Simulation summary

Fe7CoPtNi5 in P4mm, tetragonal by EAM (force field) => arithmetic mean of the Voigt and Reuss shear moduli 46.42 GPa, E_Hill 125.6 GPa, c11 244.2 GPa, c12 60.13 GPa, c13 135.0 GPa, c33 146.5 GPa
SnPtS4 in P2/m by r²SCAN => effective mass of electrons 0.46 m_e
Cs2Ge2Cl3I3 in P-4m2, tetragonal by MACE-MPA-0 (machine-learned potential) => lowest optical phonon frequency at Γ (imaginary shown as negative) -178.2 1/cm
In3Se2S in Cm, monoclinic, +3% (001) biaxial strain, out-of-plane dimension fixed by PBE+D3(BJ) => energy relative to the unstrained structure 13.01 meV per atom, average of the two in-plane principal stresses (tension taken as positive) 2.327 GPa
VNiCu in Imm2, orthorhombic by PET-OMat-S (machine-learned potential) => lowest optical phonon frequency at Γ (imaginary shown as negative) 162.3 1/cm
rock-salt RbBr in Fm-3m, +3% biaxial strain in the (110) plane by PBEsol => atomic volume 40.9 Å3/atom; vs measured: unstrained RbBr (Fm-3m): volume = 40.65 Å³/atom (diffraction)
Zn2SiO4-II, (001) biaxial strain, ε = -1% by PBE => energy relative to the unstrained structure 1.134 meV per atom, average of the two in-plane principal stresses (tension taken as positive) -1.361 GPa
ZnSnO2 in P4mm, tetragonal by rev-vdW-DF2 => D_calc 5.199 g/cm^3, mean nearest-neighbor separation 2.072 Å, lattice constant a 3.882 Å, c-axis length 4.579 Å, Zn-site bond length averaged over the 4 nearest neighbours 2.017 Å